Q: What does HSE06 hybrid DFT give for 1T-SnSe2 (P-3m1, trigonal)?
A: The lattice constant c is 7.081 Å.
Experiment gives it c = 6.137 Å (CdI2 type (C6)).

Q: What does GGA-PBE give for TiB (Pnma, orthorhombic)?
A: The lattice constant c is 4.568 Å.
Experimentally, TiB (Pnma) has a = 6.12, b = 3.06, c = 4.56 Å (diffraction, on the paper's own axes).

Task: estimate the r2SCAN meta-GGA result for ThOTe (P4/nmm, tetragonal) (remark: it relaxed far from the starting structure).
Answer: lattice constant c 8.962 Å
In the lab, it shows a = 4.117, c = 7.529 Å (100 K, diffraction).

Task: estimate the r2SCAN meta-GGA result for monoclinic ZrO2.
Answer: lattice constant c 5.331 Å
Experiment gives it a = 5.148, b = 5.203, c = 5.316 Å (on the paper's own axes).

Q: What does r2SCAN meta-GGA give for Co3YB2 (P6/mmm, hexagonal)?
A: The lattice constant c is 2.943 Å.
Experimentally, it has a = 5.02, c = 3.027 Å (polycrystal, X-ray diffraction).

Task: estimate the r2SCAN meta-GGA result for Ta2Tl4S11 (P-1, triclinic).
Answer: lattice constant c 13.342 Å, cell angle α 72.22 degrees, cell angle β 89.09 degrees and cell angle γ 85.26 degrees

Task: estimate the HSE06 hybrid DFT result for tetragonal BaC2 (I4/mmm).
Answer: lattice constant c 7.217 Å
In experiments on it, a = 4.39, c = 7.05 Å.

Q: What does r2SCAN meta-GGA give for Y2C electride?
A: The lattice constant c is 18.407 Å.
Measurements on Y2C (R-3m) find c = 17.96 Å (CdCl2 type, rhombohedral).

Q: What does GGA-PBE give for LaCuOSe (P4/nmm)?
A: The lattice constant c is 8.852 Å.
In experiments on it, a = 4.067, c = 8.801 Å.

Q: What does r2SCAN meta-GGA give for 211 MAX phase AlNb2C?
A: The lattice constant c is 13.938 Å.
In experiments on AlNb2C (P63/mmc), a = 3.1, c = 13.8 Å (MAX phase).

Task: estimate the r2SCAN meta-GGA result for alpha-Sb2Te3.
Answer: lattice constant c 32.358 Å
Experiment gives it a = 4.25, c = 30.3 Å (tetradymite, 298 K).

Task: estimate the r2SCAN meta-GGA result for alpha-Pt2Si.
Answer: lattice constant c 5.949 Å
In experiments on it, a = 3.93, c = 5.92 Å (ZrH2 type).